Calculated properties

r2SCAN meta-GGA run on HfCrN2 (hafnium chromium nitride) [P4/mmm, no. 123], on the lattice of TiCrN2 finished: magnetic moment = 0.65 μB/atom
revPBE run on CoPt3GeSi3 [Pm, no. 6] (remark: doubtful: it includes the strain energy of another functional's geometry) finished: formation energy per atom = -0.52 eV/atom
RPBE run on HfZrN2 (hafnium zirconium nitride) [P4/mmm, no. 123] finished: density of states within about 0.2 eV of the Fermi energy = 0.327 states/eV per atom, average v_F = 9.624 10⁵ m/s
rev-vdW-DF2 run on HgCl [I4/mmm] finished: atomic volume = 27.8 A^3/atom; vs expt.: volume 27.35 Å³/atom (diffraction)
MACE-MPA-0 (machine-learned potential) run on MgHgZn2O4 (magnesium mercury zinc oxide) [P3m1, no. 156] (remark: without LO-TO splitting) finished: highest Γ-point phonon frequency = 544 cm-1
GFN1-xTB (tight binding) run on PbGe7 (lead germanide) [Pmm2, no. 25] finished: atomic volume = 26.1 A^3/atom
MACE-MPA-0 (machine-learned potential) run on Cu2SnGeO6 [R3, no. 146] finished: atomic volume = 10.7 A^3/atom
PBE0@PBE run on SrIn2SbP [P63mc, no. 186] finished: computed direct band gap = 0.535 eV
DFT (PBE) run on Ta2Nb3N5 (tantalum niobium nitride) [Amm2, no. 38] finished: formation energy per atom = -1.17 eV/atom
DFT (PBE) run on ZnV2O6 (zinc vanadium oxide) [C2, no. 5], +1.6% biaxial strain in the (001) plane (remark: doubtful: this method may have relaxed the cell to another structure than the given one) finished: lattice parameter along the a axis = 10.40 angstrom, lattice constant b = 3.715 angstrom, lattice parameter c = 6.798 angstrom, density ρ = 3.331 g/cm^3, mean nearest-neighbour (NN) spacing = 1.754 angstrom, shortest bond length from Zn to its first coordination sphere = 1.952 angstrom
PW91 run on HfSnSe4 (hafnium tin selenide), sheet finished: workfunction = 5.92 eV
RPBE run on In3AlN4 (indium aluminum nitride) [Cm, no. 8], +0.75% biaxial strain in the (001) plane finished: directionally averaged hole effective mass (harmonic mean) = 0.171 mₑ, E(ε) − E(0) = 0.966 meV/atom, mean in-plane stress (negative in compression) = 1.504 GPa
HSE06@PBE run on In2SeS [R3m, no. 160], +1.5% biaxial strain in the (0001) plane finished: computed direct band gap = 0.748 eV
MACE-MPA-0 (machine-learned potential) run on CsCl-type MnHg [Pm-3m, no. 221], -3% biaxial strain in the (111) plane finished: E(ε) − E(0) = 17.50 meV/atom, mean in-plane stress (negative in compression) = -5.231 GPa
PBE+D3 run on Ag2PbAsI [P3m1, no. 156], +1.5% biaxial strain in the (0001) plane, other dimensions held finished: E(ε) − E(0) = 2.989 meV/atom, mean in-plane stress (negative in compression) = 1.108 GPa
DFT-LDA run on hexagonal WO3 [P6/mmm] finished: elastic constant C33 = 621.9 GPa, elastic constant C44 = 59.23 GPa, VRH Poisson's ratio = 0.245, polycrystalline P-wave velocity = 7.363 km s⁻¹, v_t (polycrystal) = 4.279 km s⁻¹, θ_D from the mean sound velocity = 574.7 K; vs expt.: WO3 (phase not stated): Debye temperature 380 K (1 to 55 K, calorimetric, heat capacity)